Computed values

We ran LDA on ordered W0.25Mo0.75Te2 [Imm2] and found that its E_form is -0.17 eV/atom. When GeCo [Pm-3m] (spins alternating (111) planes) is calculated with PBEsol, the magnetization M is 0.00 Bohr magnetons per atom. When NbSeS [P-6m2] is calculated with r2SCAN (remark: doubtful: it includes the strain energy of another functional's geometry), the E_form is -1.08 eV/atom. When PbHfS3 [Pnma] (-0.5% uniaxial strain along [010]) is calculated with PBE, the lattice constant a is 9.333 angstrom, the b-axis length is 3.769 angstrom, the c-axis lattice parameter is 14.19 angstrom, the theoretical density is 6.411 g cm⁻³, the mean nearest-neighbour distance is 2.580 angstrom and the smallest first-neighbour distance of sulfur is 2.516 angstrom. Measurements on PbHfS3 (Pnma) find a = 8.988, b = 3.739, c = 13.924 Å (diffraction, on the paper's own axes). Measurements on unstrained PbHfS3 (orthorhombic, Pnma) find a density of 6.84 g/cm³ (X-ray density). When SnHgSe2 [P-6m2] is calculated with rev-vdW-DF2, the volume is 36.1 Å3/atom. When ordered Ta0.5Nb0.5N [Ama2] ((100) biaxial strain, ε = -0.8%) is calculated with MACE-MPA-0 (machine-learned potential), the strain-induced change in total energy is 3.505 meV per atom and the mean biaxial stress (tension positive) is -6.502 GPa. We ran LDA on Ru2CoAl3 [Pmmm] and found that its E_form is -0.65 eV/atom. When wurtzite beryllium sulfide (pressure: 5 GPa) is calculated with HSE06@PBE, the computed band gap is 4.48 eV. When BeS (F-43m) at ambient pressure is measured, the band gap is 5.5 eV. When SnSi5Ge6 [Pmm2] is calculated with PBEsol (remark: doubtful: the gap is so narrow that the bands may be crossed or inverted), the computed band gap is 0.13 eV. We ran PET-OMat-S+D3(BJ) (machine-learned potential) on In3GaSe2S2 [P3m1] and found that its min. optical phonon freq. at Γ (imag. as negative) is 18.38 cm-1. When a sheet of molybdenum ditelluride is calculated with PBEsol, the directionally averaged hole effective mass (harmonic mean) is 0.692 m_e. We ran PBEsol on PbZn5SeTe5 [P3m1] and found that its volume is 29.2 Å3/atom. When ScInSiGeO7 [P1] (-1.2% biaxial strain in the (001) plane) is calculated with PBE, the directionally averaged hole effective mass (harmonic mean) is 2.077 m_e. We ran AM05 on HfZrTi2Ge2Si6 [C2] (remark: doubtful: it includes the strain energy of another functional's geometry) and found that its E_form is -0.61 eV/atom. When MnFePt3Ni3 [P4mm] is calculated with SevenNet-l3i5 (machine-learned potential), the E_form is -0.13 eV/atom. When Cd4S2TeSe [P1] is calculated with TPSS, the computed band gap is 0.71 eV. When YLuPBi [R3m] is calculated with MACE-MPA-0 (machine-learned potential), the min. optical phonon freq. at Γ (imag. as negative) is 87.96 cm-1. We ran PBE+D3(BJ) on AlBNP [P-6m2] (uniaxial strain ∥ [11-20]: +2%) and found that its strain-induced change in total energy is 6.519 meV per atom and its uniaxial stress σ (positive in tension) is 7.467 GPa. When rutile GeO2 [P42/mnm] (at 16 GPa) is calculated with LDA, the relative volume change is -5.450 %. We ran PBE on ordered Cd0.5Zn0.5Se [P-4m2] and found that its computed band gap is 0.69 eV. When Cd0.5Zn0.5Se (alloy, F-43m) is measured, the band gap is 2.1 eV (experimental value quoted from Adachi's 2009 compilation). When ordered In1.5Ga0.5O3 [R3] ((0001) biaxial strain, ε = -1%) is calculated with PBEsol, the computed band gap is 1.40 eV. We ran PBEsol on ordered Hf0.5Ti0.5N [Pmmn] and found that its maximum distance from Ti to its first-shell neighbors is 2.200 angstrom. When TiTa3NbC5 [R3m] (uniaxial strain ∥ [0001]: -2%) is calculated with PBEsol, the mean lateral strain ε_lat is 0.534 %. We ran WC on AlGaB2As4 [P-42m] (remark: without LO-TO splitting) and found that its highest phonon wavenumber at q = 0 (without LO–TO splitting) is 605 cm-1.